Simulation summary

With r²SCAN, we obtain for orthorhombic Y₂W₃O₁₂ an elastic shear modulus of 17 GPa and an E of 44 GPa.
Calculations on Zn₁₅Sn₂Ge₁₅As₃₂ [P4̄] with HSE yield a formation enthalpy of -0.2 eV per atom.
Calculations on KPbBiTeO6 [P1] with HSE yield a calculated lowest direct bandgap of 4.01 eV and a calculated Eg (with SOC) of 3.49 eV.
With r2SCAN's bands with HSE06's correction to the gap (with spin-orbit coupling), we obtain for InGaN2 [P-4m2] (temperature: 300, carriers: electrons, doping: 19) a calculated Eg (with SOC) of 1.12 eV. As measured, In0.5Ga0.5N (alloy, wurtzite, P63mc) has a band gap of 1.75 eV (film, 295 K, optical absorption).